Calculated properties

DFT (PBEsol) gives LaSc5O9 in Cm (-2.4% uniaxial strain along [010], other dimensions held) a low-frequency dielectric constant of 21.8.

DFT (PBEsol) gives K2 Li1 Na1 Te2 in P-4m2 a low-frequency dielectric constant of 9.3.

DFT (PBEsol) predicts that Ag1 Hg1 Li1 S4 Si1 in I-4 has a low-frequency dielectric constant of 11.7.

r2SCAN meta-GGA gives K2CaCl4 in C2/m (-1% biaxial strain in the (010) plane) a low-frequency dielectric constant of 6.3.

DFT (PBEsol) gives beta-Al2TiO5 (-2.4% [010] uniaxial strain) a low-frequency dielectric constant of 13.9.

r2SCAN+D4 gives K2 Se1 in Pnma a low-frequency dielectric constant of 8.1.

r2SCAN meta-GGA gives Bi1 Cl6 In1 K2 in R3 (applied [11-20]–[0001] shear of +2.25%) a low-frequency dielectric constant of 18.3.

DFT (PBEsol) predicts that Bi2 Ca1 O4 in C2/m has a low-frequency dielectric constant of 27.0.

r2SCAN meta-GGA gives Cd1 Ge1 O4 Sn1 Zn1 in Pm a low-frequency dielectric constant of 16.6.

DFT (PBEsol) predicts that Cr1 Lu2 O6 in I-42m (applied [110]–[001] shear of +1.5%) has a low-frequency dielectric constant of 12.8.

r2SCAN meta-GGA predicts that SrBi2ZrO6 in R3 (at 2 GPa) has a low-frequency dielectric constant of 37.2.

r2SCAN meta-GGA gives Ca1 Cs1 F6 Sc1 in P-6 a low-frequency dielectric constant of 11.9.

DFT (PBEsol) predicts that Br6 Na2 Pb1 Sr1 in R3 (lattice parameters set to Na2SrPbCl6 values) has a low-frequency dielectric constant of 7.5.

r2SCAN+D3(BJ)-ATM predicts that Cu1 Li1 Sc2 Se4 in I-42m (applied [100]–[001] shear of +5.4%) has a low-frequency dielectric constant of 9.0.

r2SCAN+D3(BJ)-ATM predicts that Ir1 K1 Se2 in P-3m1 has a low-frequency dielectric constant of 10.2.

DFT (PBEsol) gives Hf1 O3 Sr1 in Cmcm a low-frequency dielectric constant of 41.6. In the lab, Hf1 O3 Sr1 (orthorhombic perovskite, Pnma) shows a static permittivity of 26.2 (300 K, parallel-plate capacitance).

r2SCAN meta-GGA predicts that Cs3Ag3Sb2 in R-3m has a low-frequency dielectric constant of 11.8.

r2SCAN+D4 gives ZnAl2O4 spinel in Fd-3m a low-frequency dielectric constant of 8.5. In the lab, it shows a static permittivity of 8.5 (microwave dielectric measurement).

DFT (PBEsol) gives Cd2 Se4 Te1 Zn3 in Imm2 (lattice parameters set to Mg2Zn3Se4Te values) (remark: doubtful) a low-frequency dielectric constant of 11.0.

r2SCAN meta-GGA predicts that LN-type ZnSnO3 (+1.5% [0001] uniaxial strain) has a low-frequency dielectric constant of 16.0.

r2SCAN meta-GGA predicts that Al2 F9 Sc1 in P-3m1 has a low-frequency dielectric constant of 5.5.

DFT (PBEsol) predicts that KSeO2Cl in P21/m has a low-frequency dielectric constant of 34.2.

r2SCAN meta-GGA gives C3 Cd2 N6 Zn1 in C2/m (+2% biaxial strain parallel to (010), zero out-of-plane strain) a low-frequency dielectric constant of 19.1.

DFT (PBEsol) gives CaSc2ZrO6 in R-3 a low-frequency dielectric constant of 16.5.

DFT (PBEsol) gives K1 S1 Se1 Y1 in C2/m (remark: doubtful: it relaxed to a cell whose proportions differ from the given one's by over 8%) a low-frequency dielectric constant of 12.6.

r2SCAN meta-GGA predicts that Ba3 Ge1 O5 in P-43m has a low-frequency dielectric constant of 15.9.

DFT (PBEsol) gives Ag1 Be1 Na1 Se4 Si1 in I-4 (-2.4% [110] uniaxial strain) a low-frequency dielectric constant of 9.6.

r2SCAN meta-GGA predicts that Ca2 I1 N1 in P63/mmc (at 1.5 GPa) has a low-frequency dielectric constant of 12.9.

r2SCAN meta-GGA predicts that Al4 O7 Sr1 in C2/c (+2% [010] uniaxial strain) has a low-frequency dielectric constant of 7.4.

r2SCAN+D3(BJ)-ATM predicts that Ag2 I4 Te1 in I4/m has a low-frequency dielectric constant of 11.4.

r2SCAN+D3(BJ) gives LiBiOSe in P4/nmm (-2.25% biaxial strain in the (001) plane, other dimensions held) a low-frequency dielectric constant of 40.8.

r2SCAN+D3(BJ)-ATM gives Al4 C1 O4 in Cmc21 (ε_biax = +0.5% in the (001) plane) a low-frequency dielectric constant of 5.9.